Simulation summary

Within GGA-PBEsol, a Sb_Sn center in Pd7Sn in Fm-3m (site fraction 1/4) is found to have a density of states within about 0.4 eV of the Fermi energy of 1.115 states/eV per atom.
Within HSEsol, Rh4Pt in I4/m is found to have a density of states within about 0.4 eV of the Fermi energy of 1.009 states/eV per atom.
A Sn_Nb center (site 2 of 2) in Ta2Nb3VN6 in P-6m2 (site fraction 1/12) was studied in MVS, where its density of states within about 0.4 eV of the Fermi energy equals 0.251 states/eV per atom.
As measured, CoNi (alloy, Fm-3m) has an ordered moment of 1.8 μB (for Co, neutron diffuse scattering). Within vdW-DF2, CoNi in P-6m2 is found to have a density of states within about 0.4 eV of the Fermi energy of 1.087 states/eV per atom, a DOS spin polarization near E_F of -70.61 % and a maximum local spin moment of 1.627 Bohr magnetons.